Compound, Symmetry, System, Functional, Remark, Result, measured
CrNi5, Cmmm, -, PBEsol+DMFT, -, largest lasting moment of a d shell in the paramagnet 1.640 μB; largest instantaneous moment of a d shell 2.582 μB; mass enhancement of the quasiparticles 2.190, -
Nb8Au, I4/mmm, -2% biaxial strain in the (001) plane, HSE, -, "density of states within about 0.2 eV of the Fermi level 0.707 states/eV per atom; energy relative to the unstrained cell 12.44 meV/atom; mean in-plane stress, positive in tension -5.667 GPa", -
cubic Na3SbSe4, I-43m, -, GGA-PBEsol, -, lattice constant a 7.398 Å; density 4.155 g/cm³; mean distance to the nearest neighbour 2.706 Å; shortest distance from Na to its first shell of neighbours 3.043 Å; longest distance from Na to its first shell of neighbours 3.043 Å, a = 7.501 Å (diffraction)
C5H10N10O2, P-1, at 1 GPa, r²SCAN+D3(BJ)-ATM, doubtful, hole mass (harmonic mean over directions) 5.184 m_e, -
HgCdZn2TeSe3, Pm, -, SevenNet-0 (machine-learned potential), -, shear modulus (Hill average) 13.84 GPa; Young's modulus (Hill average) 37.53 GPa; Poisson's ratio (Hill average) 0.356; longitudinal speed of sound in a polycrystal 3.232 km/s; transverse speed of sound in a polycrystal 1.529 km/s; elastic Debye temperature 168.0 K, -
NaGeSb, P63mc, -, r²SCAN, -, volume 28 Å³/atom, -
tetragonal TlInTe2, -, -, GGA-PBEsol, -, bulk modulus 27 GPa, "bulk modulus 19.4 GPa (tetragonal TlSe-type (B37), powder, high-pressure synchrotron XRD)"
KIn2TiCl6, R3, -2% uniaxial strain along [1-100], PET-OMat-S (machine-learned potential), -, volume 31 Å³/atom, -
KAlTe2, Immm, -, r²SCAN, -, volume 40 Å³/atom, -
CsRbLa2O4, P-6m2, -1% uniaxial strain along [1-100], r²SCAN, -, onset of strong absorption (10 per μm) 4.636 eV; reflectance at 589 nm 11.17 %; refractive index at 589 nm 2.004; extinction coefficient at 589 nm 0.000; refractive index at 193 nm 2.262; extinction coefficient at 193 nm 0.830, -
WMo3CrC5, Amm2, -, PET-OMat-S (machine-learned potential), -, bulk modulus 348 GPa, -
TiCoC2, P4/nmm, -, GGA-PBEsol, -, density of states within about 0.2 eV of the Fermi level 0.552 states/eV per atom, -
Cu3AuSn6, R-3m, -1% uniaxial strain along [0001], PET-MAD-S 1.6 (machine-learned potential), -, "energy relative to the unstrained cell 0.493 meV/atom; uniaxial stress, positive in tension -0.695 GPa", -
Ti5Co6Ni, Immm, at 3 GPa, PET-MAD-S 1.6 (machine-learned potential), -, volume 12 Å³/atom, -
LiFe2B2, I4/mmm, -, HSE, -, computed band gap 0.0 eV, -
ordered TiSe1.2Te0.8, P-3m1, -, rev-vdW-DF2, doubtful: it includes the strain energy of another functional's geometry, formation energy -1.0 eV/atom, -
V2CrMo3Mn6, I4mm, at 1.5 GPa, r²SCAN, -, volume 12 Å³/atom, -
CaPdP, P63/mmc, -, RPA@r²SCAN, doubtful: it includes the strain energy of another functional's geometry, formation energy -1.0 eV/atom, -
TiRu5Al4, P4/mmm, at 10 GPa, r²SCAN, -, volume 13 Å³/atom, -
InS, Pnnm, -, GGA-PBEsol, doubtful: it relaxed to a cell whose proportions differ from the given one's by over 8%, onset of strong absorption (10 per μm) 1.773 eV; reflectance at 589 nm 36.31 %; refractive index at 589 nm 3.933; extinction coefficient at 589 nm 0.604; refractive index at 193 nm 1.756; extinction coefficient at 193 nm 2.204, -
VCrB2, Cm, -, LDA, doubtful: it includes the strain energy of another functional's geometry, formation energy -0.8 eV/atom, -
Cu5Fe, Cmmm, -, BLYP, -, computed band gap 0.0 eV, -
FeAgO4, I-4, -, HSE, -, net magnetic moment 0.2 μB/atom, -
ordered Ba0.75Ca0.25Te, P4/mmm, -, MS2, doubtful: it includes the strain energy of another functional's geometry, formation energy -1.8 eV/atom, -
HfSnTe4, P-3m1, -, BEEF-vdW, -, density of states within about 0.4 eV of the Fermi level 0.381 states/eV per atom, -
PdMnO2, R-3m, -, RPA@r²SCAN, -, formation energy -1.3 eV/atom, -
LuS, P63/mmc, -, MACE-MPA-0 (machine-learned potential), -, volume 20 Å³/atom, LuS (Fm-3m): volume 18.82 Å³/atom (diffraction)
Cs4CrGeBr12, R-3m, +1.5% uniaxial strain along [0001], N12, -, density of states within about 0.4 eV of the Fermi level 0.856 states/eV per atom; spin polarisation near the Fermi level 26.68 %; largest spin moment on one atom 2.259 μB, -
orthorhombic Mo2C, -, -, r²SCAN, -, longest distance from C to its first shell of neighbours 2.128 Å, -
CaScMn2Ge2, P-3m1, spins 120° spiral, AM05, -, net magnetic moment 0.0 μB/atom, -
SnVS2Se2, P-3m1, -, rVV10, -, density of states within about 0.2 eV of the Fermi level 0.323 states/eV per atom; spin polarisation near the Fermi level 80.51 %; largest spin moment on one atom 1.213 μB; magnetocrystalline anisotropy per volume (positive for an easy axis) -0.449 MJ/m³; orbital moment of the most magnetic element -0.017 μB; shear modulus (Hill average) 20.22 GPa, -
Ir3Au5, P4/mmm, on the lattice of Ir3Rh5, WC, -, computed band gap 0.0 eV, -